DFT results

PBEsol predicts that tetragonal TaMnNi₂ (I4/mmm) has a net magnetization of 0.6 μB/atom.
LDA gives CaCoAuSi2 (I-4m2) a net magnetization of 0.1 μB/atom.
r²SCAN predicts that orthorhombic Cr₂HfZrTa₂C₆ (Pmn2₁) (SL with (m, n) = (2, 2)) (remark: not the ground state) has a net magnetization of 0.4 μB/atom.
LDA+SOC predicts that USbSe (P4/nmm) has a net magnetization of 0.6 μB/atom. In the lab, it shows a saturation moment per atom of 0.56 μB (5 K, spontaneous moment from easy-axis magnetisation).
r²SCAN predicts that tetragonal ZrTiMn₂Co₂ (P4̄m2) (SL with (m, n) = (2, 2)) (remark: doubtful) has a net magnetization of 1.1 μB/atom.
PBEsol gives tetragonal CoNi (P4/mmm) (SL with (m, n) = (3, 3)) a net magnetization of 1.1 μB/atom. In the lab, CoNi (alloy, Fm-3m) shows a saturation moment per atom of 1.235 μB (magnetic induction).
SOGGA gives trigonal CuNi (P3̄m1) (SL with (m, n) = (2, 2)) a net magnetization of 0.2 μB/atom.
HSE06 gives rhombohedral La₂AlFeO₆ (R3̄m) (SL with (m, n) = (2, 2)) a net magnetization of 0.5 μB/atom.
LDA gives rhombohedral KErO₂ (R3̄m) a net magnetization of 0.8 μB/atom.
LDA predicts that a freestanding sheet of Mn₂SSe₂ (double layer, interlayer rotation 180°, Se–Se eclipsed across the interface) has a net magnetization of 1.2 μB/atom.
PBEsol predicts that tetragonal TiNbCu₄Al₂ (P4/mmm) (SL with (m, n) = (1, 1)) has a net magnetization of 0.1 μB/atom.
MS0 predicts that orthorhombic Rh₂Cu₃Ni₃ (Pmmm) (SL with (m, n) = (1, 1)) (remark: doubtful) has a net magnetization of 0.4 μB/atom.